First-principles data

At the HSE level, HgSn11(C2O4)12 (#5) shows a theoretical band gap with SOC of 2.84 eV.
At the r2SCANh level, Sr16Ag2Zr3Ti11O48 (P1) shows a theoretical band gap with SOC of 1.19 eV and a formation energy ΔEcp relative to the most competing phases of 52 meV atom⁻¹.
At the HSE level, TiIn31P32 (#215) shows a theoretical band gap with SOC of 1.45 eV.
According to HSEsol, Mg26SiSe27 (#216) has a theoretical band gap with SOC of 1.51 eV, a density ρ of 3.30 g/cc and a formation energy ΔEcp relative to the most competing phases of 71 meV atom⁻¹.
According to HSE, Cu4In3AlSe8 (#1) has a theoretical band gap with SOC of 1.04 eV. As measured, CuIn0.75Al0.25Se2 (alloy, I-42d) has a band gap of 1.2 eV (film, optical transmission).
At the HSE level, TiSn27O42 (#146) shows a theoretical band gap with SOC of 2.95 eV.
At the r2SCANh level, Mg12Sb6ON17 (P1) shows a theoretical band gap with SOC of 1.23 eV, a density ρ of 4.38 g/cc and a formation energy ΔEcp relative to the most competing phases of 60 meV atom⁻¹.
At the HSE level, Ba32Y15AgO48F16 (#8) shows a theoretical band gap with SOC of 2.05 eV.
According to HSE, Sr8Zn15PdO24 (#6) has a theoretical band gap with SOC of 2.93 eV, a density ρ of 6.03 g/cc and a formation energy ΔEcp relative to the most competing phases of 71 meV atom⁻¹.
According to HSE, B8SbAs7 (#216) has a theoretical band gap with SOC of 1.58 eV.
According to r2SCANh, Y4Ta12O35S (Pm) has a theoretical band gap with SOC of 3.03 eV, a density ρ of 8.00 g/cc and a formation energy ΔEcp relative to the most competing phases of 30 meV atom⁻¹.
At the r2SCANh level, Mg3Zn12SnSe16 (#217) shows a theoretical band gap with SOC of 1.26 eV, a density ρ of 4.81 g/cc and a formation energy ΔEcp relative to the most competing phases of 60 meV atom⁻¹.